{"compound": "Cu6 Ni1", "space_group": "C2/m, #12", "method": "EAM (force field)", "remark": "without LO-TO splitting", "ω_max(Γ) [cm-1]": 281}
{"compound": "ordered In0.75Al0.25P0.5Sb0.5", "space_group": "Pm, #6", "method": "DFT-PBEsol", "formation enthalpy [eV per atom]": -0.10}
{"compound": "As1 Ba4 S3", "space_group": "Pm-3m, #221", "method": "rMS-RPBEl", "formation enthalpy [eV per atom]": -1.77}
{"compound": "ordered Mg0.125Cd0.875S0.5Se0.5", "space_group": "P3m1, #156", "method": "DFT-r2SCAN", "ρ [g/cc]": 4.851, "mean nearest-neighbour distance [Å]": 2.572, "lattice parameter along the a axis [Å]": 4.237, "cell parameter along the c axis [Å]": 27.64, "mean Cd-site bond distance (CN = 4) [Å]": 2.603}
{"compound": "As2 Ga5 N3", "space_group": "R3m, #160", "method": "DFT-r2SCAN", "remark": "doubtful: it includes the strain energy of another functional's geometry", "formation enthalpy [eV per atom]": -0.23}
{"compound": "Al1 Mn3 Ta2", "space_group": "P4/mmm, #123", "system": "biaxially strained by -3.6% in the (110) plane", "method": "optB86b-vdW", "net spin moment [Bohr magnetons per atom]": 0.25}
{"compound": "alpha-alane (aluminum hydride)", "system": "at a pressure of 5 GPa", "method": "DFT (LDA)", "effective mass of electrons [mₑ]": 0.33}
{"compound": "LuNb2Al4", "space_group": "I4/mmm", "method": "DFT-HSE06", "compression modulus [GPa]": 124}
{"compound": "CuO", "space_group": "P21/c", "system": "on the lattice of AgO", "method": "DFT-r2SCAN", "mean nearest-neighbour distance [Å]": 1.881, "avg. 1NN shell distance (Cu site) [Å]": 1.937}
{"compound": "carbon dioxide", "space_group": "P42/mnm, #136", "system": "at a pressure of 1 GPa", "method": "DFT (LDA)", "remark": "doubtful", "hole effective mass mh* harmonically averaged over directions [mₑ]": 2.423}
{"compound": "Na2 Se4 Sn1 Zn1", "space_group": "I-42m, #121", "system": "at a pressure of 4 GPa", "method": "evGW0@r2SCAN", "calculated direct band gap [eV]": 3.208}
{"compound": "Y3ScGeBiSe2", "space_group": "Pm", "method": "MS-PBEl", "DOS within ~0.2 eV of EF [states/eV per atom]": 0.269}
{"compound": "Au1 Cu1 Mn4 Pt2", "space_group": "C222, #21", "method": "SevenNet-l3i5 (machine-learned potential)", "Hill shear modulus [GPa]": 28.93, "E_Hill [GPa]": 78.64, "νH": 0.359, "longitudinal wave velocity of the polycrystalline aggregate [km s⁻¹]": 3.248, "transverse wave speed cT in a polycrystalline solid [km s⁻¹]": 1.523, "Debye temperature derived from elastic moduli [K]": 209.4}
{"compound": "Al5 Ru6 Si1", "space_group": "Cmmm, #65", "method": "DFT-PBEsol", "DOS within ~0.4 eV of EF [states/eV per atom]": 0.659}
{"compound": "copper iron sulfide", "space_group": "I-4, #82", "system": "+4.5% [001] uniaxial strain", "method": "optB88-vdW", "DOS within ~0.2 eV of EF [states/eV per atom]": 0.306, "largest on-site spin moment [Bohr magnetons]": 2.782, "measured": "unstrained CuFeS2 (chalcopyrite, I-42d): ordered moment = 3.9 μB (for Fe)"}
{"compound": "Ta3NbFe4Co4Ga4", "space_group": "P-43m", "system": "+3% biaxial strain in the (111) plane", "method": "DFT-PBEsol", "DOS within ~0.4 eV of EF [states/eV per atom]": 0.632, "spin polarization near EF [%]": 48.07, "largest on-site spin moment [Bohr magnetons]": 0.606, "direction-averaged in-plane stress σip (positive for tension) [GPa]": 11.78}
{"compound": "Cd1 In1 Li2", "space_group": "Fm-3m, #225", "method": "DFT-PBEsol", "volume per atom [Å³/atom]": 17.8}
{"compound": "sodium hexafluoroiridate(IV)", "space_group": "P-31m, #162", "system": "at a pressure of 15 GPa", "method": "DFT-PBEsol", "volume per atom [Å³/atom]": 10.9}
{"compound": "Cu1 Ga1 O6 Si2", "space_group": "R3, #146", "system": "at a pressure of 20 GPa", "method": "B3PW91", "calculated band gap Eg [eV]": 3.44}
{"compound": "Co1 In1 Mn1", "space_group": "I4mm, #107", "method": "DFT-HSE06", "DOS within ~0.2 eV of EF [states/eV per atom]": 0.381, "spin polarization near EF [%]": -41.25, "largest on-site spin moment [Bohr magnetons]": 4.074}
{"compound": "Ge20 H46 N2 O2 Zn2", "space_group": "P-1, #2", "method": "DFT (LDA)", "calculated direct band gap [eV]": 2.718}
{"compound": "tetragonal bismuth titanate", "system": "at a pressure of 2.5 GPa", "method": "r2SCAN0", "optical extinction coefficient at a wavelength of 589 nm": 0.000}
{"compound": "C4 N5 S3", "space_group": "P-1, #2", "method": "r2SCAN+D3(BJ)", "volume per atom [Å³/atom]": 13.5, "measured": "volume = 13.91 Å³/atom (293 K, diffraction)"}
{"compound": "C1 F1 I3", "space_group": "Pnma, #62", "method": "HSE06+D3(BJ)", "remark": "doubtful", "hole effective mass mh* harmonically averaged over directions [mₑ]": 1.160}
{"compound": "ordered Mg0.4Hg0.6S0.8Se0.2", "space_group": "Imm2, #44", "method": "DD-r2SCANH", "calculated direct band gap [eV]": 1.594}
{"compound": "1T-Sc2CCl2", "method": "HISS", "calculated band gap Eg [eV]": 2.02}
{"compound": "Ni3 Pt7", "space_group": "C2/m, #12", "system": "ferromagnetic", "method": "DFT-PBEsol", "formation enthalpy [eV per atom]": -0.06, "measured": "Pt0.7Ni0.3 (alloy, Fm-3m): formation enthalpy = -7.238 kJ/mol (298 K, solid solution, from solid Pt and Ni)"}
{"compound": "Cs2 F6 Na1 Zn1", "space_group": "Fm-3m, #225", "system": "biaxially strained by +0.5% in the (111) plane", "method": "DFT-PBEsol", "volume per atom [Å³/atom]": 16.5}
{"compound": "Cd1 O3 V1", "space_group": "I4/mcm, #140", "method": "PBEsol+DMFT", "largest long-lived d-shell local moment in the paramagnetic state [Bohr magnetons]": 0.510, "largest unscreened (instantaneous) d-shell local moment [Bohr magnetons]": 1.580, "ratio of the quasiparticle effective mass to the band mass": 1.800}
{"compound": "strontium squarate", "space_group": "I41/amd, #141", "system": "lattice parameters set to CaC4O4 values", "method": "DFT-r2SCAN", "calculated direct band gap [eV]": 4.124}
{"compound": "Au1 In1 Pd2", "space_group": "P4/mmm, #123", "method": "PET-OMat-S (machine-learned potential)", "compression modulus [GPa]": 136}
{"compound": "N3 Ti2 Y1", "space_group": "I4/mmm, #139", "method": "TM", "volume per atom [Å³/atom]": 11.3}